Task: estimate the vdW-DF-cx result for NbRhPb in #216 (lattice fixed to that of NbRhSn).
Answer: theoretical smallest direct gap 0.993 eV

As measured, Pt3Ag (Pm-3m) has a volume of 14.83 Å³/atom (diffraction).
Task: estimate the DFT (PBEsol) result for Pt$_{3}$Ag in #139.
Answer: volume 15 Å³ per atom

As measured, Si0.75Ge0.25 (diamond-type random alloy, Fd-3m) has a highest zone-centre phonon of 502 cm⁻¹ (film, 300 K, Raman scattering).
Q: What does HSE06 hybrid DFT give for GeSi$_{3}$ in #10 (biaxially strained by -1.5% in the (010) plane) (remark: without LO-TO splitting)?
A: The highest zone-center phonon frequency is 526 cm⁻¹.

Task: estimate the HSEsol result for Zr$_{3}$Sb in #59.
Answer: density of states within about 0.2 eV of the Fermi level 0.732 states/eV per atom

Task: estimate the DFT (PBEsol) result for Ba$_{2}$PdCuP$_{2}$ in #38.
Answer: volume 23 Å³ per atom

Task: estimate the DFT (PBEsol) result for TaCu$_{2}$Ga$_{3}$ in #123.
Answer: resistivity times mean free path, ρλ (along c) 9.996 10⁻¹⁶ Ω m²

Task: estimate the r2SCAN meta-GGA result for In3Ga2Al2As7 in R3m.
Answer: hole mass (harmonic mean over directions) 0.115 m_e

Q: What does EAM (force field) give for B11 TiCu (biaxially strained by +1.2% in the (100) plane)?
A: The energy relative to the unstrained cell is 0.615 meV/atom and the mean in-plane stress, positive in tension is 0.614 GPa.

Task: estimate the PET-MAD-S 1.6 (machine-learned potential) result for ZnY$_{2}$ScC in #123 (remark: without LO-TO splitting).
Answer: highest zone-center phonon frequency 478 cm⁻¹

Experiment gives NiTe2 (P-3m1) a formation enthalpy of -21 kcal/mol (298 K).
Task: estimate the HSE06 hybrid DFT result for NiTe$_{2}$ in #58 (remark: doubtful: it includes the strain energy of another functional's geometry).
Answer: formation energy -0.2 eV per atom

Task: estimate the r²SCAN+SOC result for Y$_{6}$In$_{3}$PN$_{2}$ in #12 (lattice fixed to that of Sc$_{6}$In$_{3}$PN$_{2}$).
Answer: density of states within about 0.4 eV of the Fermi level 0.391 states/eV per atom

Task: estimate the OFR2 result for Co$_{2}$CuAl in #139.
Answer: density of states within about 0.2 eV of the Fermi level 0.883 states/eV per atom, mean Fermi velocity 2.737 10⁵ m/s, spin polarisation near the Fermi level -64.61 % and largest spin moment on one atom 1.216 μB

Experiment gives BaPbF6 (R-3m) a volume of 15.08 Å³/atom (diffraction).
Q: What does r2SCAN meta-GGA give for BaPbF$_{6}$ in #166?
A: The volume is 16 Å³ per atom.

Q: What does HISS give for NbHf$_{3}$C$_{4}$ in #47?
A: The theoretical band gap is 0.0 eV.

Task: estimate the r2SCAN meta-GGA result for tetragonal scheelite LuNbO$_{4}$ (remark: doubtful).
Answer: mean electron effective mass 2.32 electron masses

In experiments on unstrained GaAs (F-43m), the highest zone-centre phonon is 269 cm⁻¹ (far-infrared ellipsometry).
Q: What does DFT (PBEsol) give for cubic GaAs (under +2.25% shear between [001] and [110]) (remark: without LO-TO splitting)?
A: The highest zone-center phonon frequency is 265 cm⁻¹.